DFT results

CaK2Cl4 [I4/mmm] by LDA -> electron band mass 0.43 m₀
orthorhombic perovskite InBiO3 [Pna21], +2.25% biaxial strain in the (100) plane, other dimensions held by PBEsol -> E_onset (α = 10 μm⁻¹) 3.013 eV, R at 589 nm 21.83 %, index of refraction at 589 nm 2.754, absorption index k at 589 nm 0.000, index of refraction at 193 nm 1.925, absorption index k at 193 nm 1.581
Ni5Lu [P6/mmm], +3% uniaxial strain along [0001] by PET-OMat-S (machine-learned potential) -> elastic strain energy 8.839 meV atom⁻¹, σ_uniaxial (tensile > 0) 7.113 GPa
InPdV2Nb2 [Cmm2], -0.8% uniaxial strain along [010] by r2SCAN -> D(E) averaged from about 0.4 eV below to about 0.4 eV above EF 0.754 states/eV per atom, elastic strain energy 0.841 meV atom⁻¹, σ_uniaxial (tensile > 0) -1.731 GPa
wurtzite ZnSe [P63mc], +1.5% uniaxial strain along [11-20] by GLLB-SC -> hole conductivity effective mass (directional harmonic mean) 0.367 m₀ [measured: unstrained ZnSe (zincblende, F-43m): hole mass = 0.6 m_e (300 K)]
W4SO7 [R3] by vdW-DF2 -> D(E) averaged from about 0.4 eV below to about 0.4 eV above EF 0.642 states/eV per atom
NiCa3N3 [Cmcm] by PBEsol -> volume 14.7 Å^3/atom
SnAlFe14 [Cmmm], +2% biaxial strain in the (010) plane by CHGNet 0.3.0 (machine-learned potential) -> volume 12.5 Å^3/atom
TiNiAl6 [C2] by MEAM (force field) -> volume 15.2 Å^3/atom
AuLa [Pm-3m] by HSE06 -> D(E) averaged from about 0.2 eV below to about 0.2 eV above EF 0.583 states/eV per atom, mean magnitude of the group velocity on the Fermi surface 7.736 10⁵ m/s
SnTi8 [I4/mmm] by HSE06 (remark: doubtful: it includes the strain energy of another functional's geometry) -> formation energy from the elements -0.11 eV per atom
MoP [P63/mmc], +1% biaxial strain in the (0001) plane by r2SCAN -> volume 14.7 Å^3/atom [measured: unstrained MoP (P-6m2): volume = 14.35 Å³/atom (diffraction)]